Calculated properties

Compound  Space group  System  Method  Remark  Volume [Å³ per atom]  expt.
C6H8Br4Hg2N2  P-1  -  PET-MAD-S 1.6+D3(BJ) (machine-learned potential)  -  15  volume = 15.39 Å³/atom (100 K, diffraction)
Se  R-3m  -  SCAN+rVV10  -  26  Se (P21/c): volume = 30.28 Å³/atom (diffraction)
ZrTiO4  P2/c  -3% biaxial strain in the (010) plane  PBEsol  -  10  -
Fe-Ni-Zn compound FeNi4Zn3  P4/mmm  -  PBEsol  -  11  -
SrLi2Ni  Cmcm  -  r²SCAN  -  22  -
Cr4Zn2CO  P-3m1  -  r²SCAN  not the ground state; doubtful  11  -
Sr2Ca2Sb2Se  I4/mmm  -  MACE-MPA-0 (machine-learned potential)  -  35  -
Ba3Au2Zn2P4  P-3m1  -3% biaxial strain in the (0001) plane  PBEsol  -  23  -